Computed values

Formula & Symmetry & Functional & V/N [A^3/atom] & measured \\
\hline
MgCdHgZnTe4 & I-4 & PBE+D3(BJ) & 33.0 & - \\
orthorhombic HfZr$_{2}$TiO$_{8}$ & #65 & PET-MAD-S 1.6 (machine-learned potential) & 12.2 & - \\
YPtSb & F-43m & r2SCAN+rVV10 & 23.5 & volume 23.05 Å³/atom (diffraction) \\
cubic Ta$_{3}$Mo$_{5}$ & #229 & MACE-MPA-0 (machine-learned potential) & 16.6 & - \\
orthorhombic CoNi$_{3}$Si$_{8}$ & #47 & DFT (PBEsol) & 12.8 & - \\
orthorhombic GeSi$_{3}$C$_{3}$Sn & #25 & DFT (r2SCAN) & 13.9 & - \\
orthorhombic TaNb$_{2}$Ge$_{6}$ & #21 & PET-MAD-S 1.6 (machine-learned potential) & 16.1 & - \\
tetragonal GeSiO$_{4}$ & #109 & SevenNet-l3i5 (machine-learned potential) & 8.8 & - \\